Computed values

With PET-OMat-S (machine-learned potential), we obtain for CaAu2GeS4 (space group No. 23) a volume of 25.9 Å³ per atom.
With HSE06+D3(BJ), we obtain for C6H4ClNO2 (space group No. 1) (at a pressure of 4 GPa) a volume of 9.3 Å³ per atom. In experiments on C6H4ClNO2 (P1) at ambient pressure, the volume is 11.08 Å³/atom (90 K, diffraction).
Calculations on wurtzite BP (space group No. 186) (under uniaxial strain of -3.6% in the [0001] direction) with GFN1-xTB (tight binding) yield a volume of 11.6 Å³ per atom. When unstrained BP (F-43m) is measured, the volume is 11.77 Å³/atom (diffraction).
With r2SCAN+SOC, we obtain for Li2SrTiO4 (space group I-42m) a volume of 12.0 Å³ per atom.
With LAK, we obtain for PdAl2 (space group No. 225) a volume of 17.6 Å³ per atom.
With hybrid DFT (HSE06), we obtain for CuSn (space group P6/mmm) a volume of 19.5 Å³ per atom. Measurements on CuSn (P63/mmc) find a volume of 19.33 Å³/atom (diffraction).
With DFT (r2SCAN), we obtain for Hf3LiAl2 (space group No. 123) a volume of 19.0 Å³ per atom.
Calculations on Pb2SrS3 (space group P-3m1) with WC yield a volume of 26.5 Å³ per atom.